| Formula | Space group | Case | Functional | Remark | Calculated minimum direct energy gap [eV] | lab value |
|---|---|---|---|---|---|---|
| orthorhombic CsAuTe | Pmma | -3.6% (001) biaxial strain, out-of-plane dimension fixed | HSE06@PBE | - | 1.640 | - |
| tetragonal CaSnO2 | P4mm | using the PbSnO2 cell parameters | PBE0@PBE | - | 3.408 | - |
| cubic SrTiO3 | Pm-3m | - | revPBE | - | 2.239 | smallest direct gap = 3.75 eV (perovskite, ellipsometry) |
| rhombohedral BaCdF4 | R-3m | - | GLLB-SC | - | 7.956 | - |
| In2GaAlO6 | P-6m2 | +1.6% uniaxial strain along [0001] | HSE06@PBE | - | 3.694 | - |
| orthorhombic Y2Sc2InGa2N7 | Imm2 | -1% (010) biaxial strain | r2SCAN | - | 1.639 | - |
| trigonal GeBiSb3Te7 | P3m1 | +3% (0001) biaxial strain, out-of-plane dimension fixed | HSE06@PBE | doubtful: the step to a band edge, which was taken from another method's bands, may not hold here | 0.372 | - |
| SnSi3 | R3m | +3% uniaxial strain along [0001], other dimensions held | RPBE | doubtful: the gap is so narrow that the bands may be crossed or inverted | 0.195 | - |
| InGa3Se2S2 | P3m1 | at 2 GPa | revTPSS | - | 1.172 | - |
| AlIn3As4 | P-43m | on the lattice of AlIn3P4 | r2SCANh | - | 1.736 | - |
| Cs2HF | R-3m | +2.4% uniaxial strain along [0001], other dimensions held | PBE | - | 3.380 | - |
| hexagonal YScO3 | P63/mmc | - | PBE0 | - | 5.688 | - |